1. triclinic NiCoHf₂Si₂Ge₂ (P1), P1-type order, 38% pairs of dissimilar atoms: HSE (remark: doubtful: it includes the strain energy of another functional's geometry) relative energy taking the Pm atomic ordering with 75% unlike-species pairs as zero -5.722 meV per atom
2. tetragonal SrSb₄O₆Br₂ (I4/mmm), (001) biaxial strain, ε = -1.5%: SevenNet-l3i5+D3(BJ) (machine-learned potential) cell volume per atom 17 Å³/atom
3. Cr2CoGe (F-43m): TASK DOS near EF (about ±0.2 eV) 0.556 states/eV per atom, average vF 1.783 10⁵ m/s, spin polarisation in the vicinity of the Fermi level 97.06 %, largest atomic spin magnetic moment 3.429 μB
4. LiFeC2O6 (R-3): r²SCAN (remark: not the ground state) unit-cell edge length a 4.629 Å, c lattice constant 14.93 Å, ρ 3.286 g/cm3, mean nearest-neighbor separation 1.447 Å
5. tetragonal PbK₂F₂I₄ (I4/mmm): r2SCANh calculated direct gap Eg,dir 1.221 eV
6. trigonal Zn₃SrBa₃Br₁₄ (P31m): GGA-PBEsol cell volume per atom 29 Å³/atom
7. Ta4Ru5 (I4/mmm): MS-PBEl DOS near EF (about ±0.2 eV) 0.816 states/eV per atom
8. monoclinic Ag₄Pd₂Ti (C2/m): BEEF-vdW formation energy -0.1 eV atom⁻¹
9. UReB4 (Cmmm): HSE (remark: doubtful: it includes the strain energy of another functional's geometry) formation energy -0.6 eV atom⁻¹
10. monoclinic Sb₂SSeTe (C2/m), (100) biaxial strain, ε = -3%: vdW-DF2 cell volume per atom 31 Å³/atom
11. Co5PtCu (I4mm): EAM (force field) cell volume per atom 12 Å³/atom
12. ScInSi2O7 (Imma): HSE12s calculated band gap 5.0 eV
13. orthorhombic PbCsBr₃, -2.4% strain applied along the [010] axis: r²SCAN cell volume per atom 38 Å³/atom [measured: unstrained PbCsBr3 (Pnma): volume 39.83 Å³/atom (diffraction)]
14. orthorhombic CoRu₃ (Pmm2): LDA cell volume per atom 12 Å³/atom
15. orthorhombic InNiCoSb (Pmma), (100) biaxial strain, ε = +1.5%: GGA-PBEsol largest Ni–ligand distance in the first coordination shell 2.633 Å, lattice strain Δd/d0 of the (100) planes -1.433 %
16. SrIn2O4 (Ama2), +1.5% biaxial strain in the (001) plane: LDA calculated band gap 1.3 eV [measured: unstrained SrIn2O4 (tunnel structure, Pnma): band gap 3.6 eV]